The (100) surface of CeCu2Ge2 (I4/mmm) (4.1 Å film) was studied in DFT-PBEsol, where its surface formation energy equals 1.5 J/m^2. Within RPBE, Sc3Ta3Al2N2 (#38) is found to have a N(E) within ~0.4 eV of E_F of 0.550 states/eV per atom. Within HSE06@PBE, the (001) surface of Zn2Te3O8 (C2/c) (11.5 Å film) is found to have an ionisation energy of 7.0 eV. Within PBE+D3(BJ), a neutral Ga-on-As antisite defect in Ga2NAs (#115) (32-atom supercell, referenced to the pure elements) (remark: doubtful: it includes the strain energy of another functional's geometry) is found to have a defect formation energy of 1.2 eV. a (010)-oriented HfCoNiSi2 surface (#12) (film 3.7 angstroms in thickness) was studied in r2SCAN+rVV10 (remark: doubtful: it includes the strain energy of another functional's geometry), where its surface formation energy equals 2.5 J/m^2. WZ InP was studied in DFT (LDA), where its cell volume per atom equals 25 Å³ per atom. In experiments on InP (F-43m), the volume is 25.03 Å³/atom (diffraction). Within DFT (LDA), the (10-10) surface of YGaPb (P-62m) (6.6 Å film) (remark: doubtful: it includes the strain energy of another functional's geometry) is found to have a surface formation energy of 1.0 J/m^2. a (11-20)-oriented AuFeSe2 surface (#160) (film 6.2 angstroms in thickness) was studied in DFT-PBE (remark: doubtful: the cells may differ in a second way, such as a distortion that only some of them made, so their differences needn't come from the stated change), where its work function φ equals 5.2 eV. Within SevenNet-l3i5 (machine-learned potential), TiS2 (P42/mnm) is found to have an E_form of -1.2 eV atom⁻¹. Experiment gives TiS2 (P-3m1) a formation enthalpy of -407 kJ/mol (powder, thermochemical tables of Kubaschewski et al.). Within DFT-PBE, AgBS2 (#122) is found to have a bulk modulus B_0 of 92 GPa. Within DFT-PBEsol, ordered In0.5Al1.5O3 (#146) is found to have a cell volume per atom of 9 Å³ per atom. Within WC, Mg4Ag3Au (#229) (remark: doubtful: it includes the strain energy of another functional's geometry) is found to have an E_mix (ref. MgAu and MgAg, both Pm-3m) of -4.200 meV atom⁻¹. Within DFT-PBE, BaCaZrHfO6 (#216) is found to have an orientationally averaged electronic relative permittivity ε_r,∞ of 4.609, a n_∞ (orientational average) of 2.147 and a birefringence Δn (n_e − n_o) of 0.000. In2Ga3AlSb5As (#8) was studied in DFT-PBEsol, where its E_mix (ref. In2Ga3AlAs6 and In2Ga3AlSb6, both Cm) equals 14.27 meV atom⁻¹. The neutral Si vacancy (next to 2 Ge and 2 Si) in ordered Ge0.25Si0.75 (#10) (32-atom supercell, Si-rich conditions) was studied in DFT-PBE (remark: doubtful: it includes the strain energy of another functional's geometry), where its defect formation energy equals 2.4 eV. The neutral N vacancy (next to 5 Sc and 1 Y) in YSc2N3 (#12) (supercell size: 24 atoms) was studied in DFT-PBE, where its mean radial shift ⟨Δr⟩ of the defect's first neighbours (negative if inward) equals 0.078 Å and its largest atomic shift in the host crystal equals 0.103 Å.